DFT results

KAu$_{2}$AsO$_{4}$ (I222, no. 23) was studied in DFT (PBEsol), where its mean atomic volume equals 17 Å3/atom.

ZnCdTe$_{2}$ (P-4m2, no. 115) (-3% [110] uniaxial strain) was studied in RS-DDH, where its calculated VBM–CBM gap equals 1.5 eV.

D019 WCo3 (P63/mmc) (+2.4% biaxial strain in the (0001) plane, other dimensions held) was studied in HSE06 hybrid DFT, where its near-Fermi-level density of states (DOS, window half-width ≈ 0.2 eV) equals 0.556 states/eV per atom, its spin polarization ratio near the Fermi energy equals -28.04 % and its maximum site-projected spin moment equals 1.575 μB.

Within DFT (PBEsol), LuCrO$_{4}$ (I4$_{1}$/amd, no. 141) (alternating spin-up and spin-down (001) planes) is found to have a near-Fermi-level density of states (DOS, window half-width ≈ 0.4 eV) of 0.438 states/eV per atom, a maximum site-projected spin moment of 0.795 μB and an E − E(FM start) of 34.34 meV per Cr atom.

Within HSE03, FeCo$_{9}$Ni$_{2}$ (P3m1, no. 156) is found to have a calculated VBM–CBM gap of 0.0 eV.

Experimentally, HgS (F-43m) has a volume of 25.05 Å³/atom (diffraction). Within DFT-LDA, rock-salt HgS (Fm-3m) is found to have a mean atomic volume of 20 Å3/atom.

Ti7Ni6 (R-3m) (-0.75% biaxial strain in the (0001) plane) was studied in HSE06 hybrid DFT, where its near-Fermi-level density of states (DOS, window half-width ≈ 0.4 eV) equals 0.823 states/eV per atom, its E$_{strain}$ equals 1.473 meV per atom and its half-trace of the in-plane stress tensor (compression negative) equals -2.407 GPa.

In experiments on unstrained AgCd2GaS4 (Pmn21), the volume is 23.30 Å³/atom (293 K, diffraction). Within MACE-MPA-0 (machine-learned potential), wurtz-stannite AgCd$_{2}$GaS$_{4}$ (biaxial ε$_{∥}$ = -4.5%, (001) plane) is found to have a mean atomic volume of 23 Å3/atom.

Within DFT-LDA, AgCu$_{3}$ (C2/m, no. 12) (biaxial ε$_{∥}$ = +2.4%, (001) plane) is found to have a mean atomic volume of 12 Å3/atom.

Within vdW-DF-cx, tetragonal BiOBr (P4/nmm) (remark: doubtful: it relaxed to a cell whose proportions differ from the given one's by over 8%) is found to have a CBM effective mass of 0.43 m0.

FeV$_{2}$TeSe$_{5}$ (Cm, no. 8) was studied in DFT-LDA, where its near-Fermi-level density of states (DOS, window half-width ≈ 0.2 eV) equals 0.677 states/eV per atom, its spin polarization ratio near the Fermi energy equals -47.07 % and its maximum site-projected spin moment equals 2.149 μB.

Within r2SCAN meta-GGA, VIrCoGa (F-43m, no. 216) is found to have a ΔH$_{f}$ of -0.5 eV atom⁻¹.

Within EAM (force field), Fe5Pd (P-3m1) is found to have a bulk modulus B of 121 GPa.

TiNiCo$_{2}$ (P4/mmm, no. 123) (lattice fixed to that of TiRhCo$_{2}$) was studied in r2SCAN meta-GGA (remark: doubtful), where its second-order elastic constant C$_{12}$ equals 113.7 GPa, its second-order elastic constant C$_{13}$ equals 114.0 GPa, its second-order elastic constant C$_{33}$ equals 181.9 GPa, its second-order elastic constant C$_{44}$ equals 129.6 GPa, its maximum site-projected spin moment equals 1.371 μB and its Poisson's ratio (Voigt–Reuss–Hill average) equals 0.261.

Within PBEsol+DMFT, Y3FeGa5 (P-62m) is found to have a maximum PM-phase persistent d-shell moment of 1.480 μB, a highest instantaneous on-site magnetic moment of the d electrons of 2.120 μB and a quasiparticle mass renormalization of 2.337.

Within PET-MAD-S 1.6+D3(BJ) (machine-learned potential), C$_{48}$H$_{20}$Cl$_{4}$ (P-1, no. 2) (under 4 GPa pressure) (remark: without LO-TO splitting) is found to have a highest Γ-point phonon frequency of 3312 cm^-1.

Cd$_{2}$LaPt (Cmcm, no. 63) was studied in DFT (PBEsol), where its near-Fermi-level density of states (DOS, window half-width ≈ 0.2 eV) equals 0.417 states/eV per atom, its Hill shear modulus equals 34.13 GPa, its Young's modulus (Voigt–Reuss–Hill average) equals 90.60 GPa, its Poisson's ratio (Voigt–Reuss–Hill average) equals 0.327, its longitudinal acoustic velocity (polycrystalline average) equals 3.594 km s⁻¹ and its S-wave velocity of the polycrystalline material equals 1.821 km s⁻¹.

inverse perovskite Sr$_{3}$GeO (Pnma, no. 62) (+2.4% [010] uniaxial strain) was studied in rMS-RPBEl, where its calculated VBM–CBM gap equals 0.5 eV.

AgCd$_{2}$AlSe$_{4}$ (Amm2, no. 38) was studied in r2SCAN meta-GGA, where its ΔE relative to the I-42m configuration equals 92.63 meV per atom.

Al$_{2}$TeSe (P6$_{3}$mc, no. 186) was studied in HSE06+D3, where its calculated VBM–CBM gap equals 1.8 eV.

OsHBr$_{2}$Cl$_{4}$ (C2/m, no. 12) (biaxial ε$_{∥}$ = -3%, (100) plane) was studied in Hartree-Fock, where its calculated VBM–CBM gap equals 9.0 eV.

Sc6MoO12 (R-3) was studied in r2SCAN meta-GGA, where its second-order elastic constant C$_{33}$ equals 323.1 GPa, its second-order elastic constant C$_{44}$ equals 97.78 GPa, its Poisson's ratio (Voigt–Reuss–Hill average) equals 0.306, its longitudinal acoustic velocity (polycrystalline average) equals 8.137 km s⁻¹, its S-wave velocity of the polycrystalline material equals 4.304 km s⁻¹ and its Debye temperature (elastic) equals 638.3 K.

Hf5Fe (C2/m) was studied in OFR2, where its near-Fermi-level density of states (DOS, window half-width ≈ 0.2 eV) equals 1.054 states/eV per atom.

Li$_{2}$AgF$_{3}$ (P-3m1, no. 164) was studied in PET-OMAD-S (machine-learned potential), where its mean atomic volume equals 10 Å3/atom.